Computed values

[RPBE] orthorhombic Ge1 O4 Si1 (space group Cmmm), point defect Ge_{Si}[0], in-plane biaxial strain of -1.5%, (001)-oriented ({001} in the tetragonal setting), supercell size 24 atoms: theoretical largest gap near EF = 3.200 eV, theoretical gap between the highest occupied and lowest unoccupied levels = 3.200 eV
[GGA-PBE] orthorhombic Ga2 O5 Si1 (space group Pnma), point defect V_{O}[0] (site 2 of 4), 32-site supercell: theoretical largest gap near EF = 3.068 eV, theoretical gap between the highest occupied and lowest unoccupied levels = 3.068 eV
[HSE03] cubic Rb-Au compound RbAu (space group Pm3̄m): theoretical largest gap near EF = 0.239 eV, theoretical gap between the highest occupied and lowest unoccupied levels = 0.239 eV
[HSE06@PBE] rutile MgF₂ (space group P4₂/mnm), point defect Sb_{Mg}, -2.4% biaxial strain in the (001) plane, 1/8 doping: theoretical largest gap near EF = 3.279 eV, theoretical gap between the highest occupied and lowest unoccupied levels = 1.872 eV, net μ_spin per cell = 1 μB, max. atomic spin moment ms = 0.329 μB; vs observed: undoped MgF2 (P42/mnm): band gap = 12.2 eV
[HSE] monoclinic InGa₅Te₆ (indium gallium telluride) (space group Cm): theoretical largest gap near EF = 1.184 eV, theoretical gap between the highest occupied and lowest unoccupied levels = 1.184 eV
[r²SCAN] rhombohedral Al4 As2 In1 P3 (space group R3m), point defect V_{Al}[0] (site 1 of 4), 40-site supercell (remark: doubtful: the moment doesn't fit the electron count, so bands are partly filled on this k-mesh): theoretical largest gap near EF = 0.709 eV, theoretical gap between the highest occupied and lowest unoccupied levels = 0.000 eV
[r2SCAN+rVV10] trigonal Ge2 Sb1 Sc1 Te5 (space group P3m1), point defect Cl_{Te} (next to 6 Ge), 5% Cl substitution: theoretical largest gap near EF = 0.534 eV, theoretical gap between the highest occupied and lowest unoccupied levels = 0.000 eV
[optB88-vdW] B1 N1, point defect V_{N}[0] in a sheet, in-plane strain εxx = εyy = +1.6%, 32 atoms per cell: theoretical largest gap near EF = 2.966 eV, theoretical gap between the highest occupied and lowest unoccupied levels = 0.363 eV
[HSE06@PBE] beta-PbF₂: theoretical largest gap near EF = 5.662 eV, theoretical gap between the highest occupied and lowest unoccupied levels = 5.662 eV; vs observed: band gap = 5.0 eV (CaF2 type, approximate)
[r2SCAN+D3(BJ)] α-quartz GeO₂ (space group P3₂21): theoretical largest gap near EF = 3.858 eV, theoretical gap between the highest occupied and lowest unoccupied levels = 3.858 eV; vs observed: band gap = 6.6 eV (hexagonal, quartz type)
[GGA-PBEsol] La4Se3O4 (space group Amm2), neutral La vacancy (site 2 of 3), 33-atom cell: theoretical largest gap near EF = 0.488 eV, theoretical gap between the highest occupied and lowest unoccupied levels = 0.000 eV; vs observed: undoped La4Se3O4 (Amm2): band gap = 1.9 eV (powder, diffuse reflectance)
[GGA-PBEsol] monoclinic Ba₃Al₂TiO₈ (barium aluminum titanium oxide) (space group Cm), point defect V_{O}[0] (site 8 of 8), 28-site supercell: theoretical largest gap near EF = 1.514 eV, theoretical gap between the highest occupied and lowest unoccupied levels = 0.442 eV
[r²SCAN] K2MoO4 (space group P-1), Rb substituting for K (site 2 of 2), 1 in 8: theoretical largest gap near EF = 4.752 eV, theoretical gap between the highest occupied and lowest unoccupied levels = 4.752 eV
[HSEsol] trigonal Ge1 O4 Sn1 (space group P3̄m1): theoretical largest gap near EF = 3.054 eV, theoretical gap between the highest occupied and lowest unoccupied levels = 3.054 eV
[mBJ] SnSi3 (space group P-4m2): theoretical largest gap near EF = 0.801 eV, theoretical gap between the highest occupied and lowest unoccupied levels = 0.801 eV
[PBE+rVV10L] trigonal Mo1 S1 Se1 (space group P3̄m1), point defect Te_{S}, site fraction 1/8: theoretical largest gap near EF = 0.633 eV, theoretical gap between the highest occupied and lowest unoccupied levels = 0.633 eV; vs observed: Mo1 S1 Se1 (Janus 1H monolayer, P3m1): optical gap = 1.75 eV (monolayer, 77 K, photoluminescence)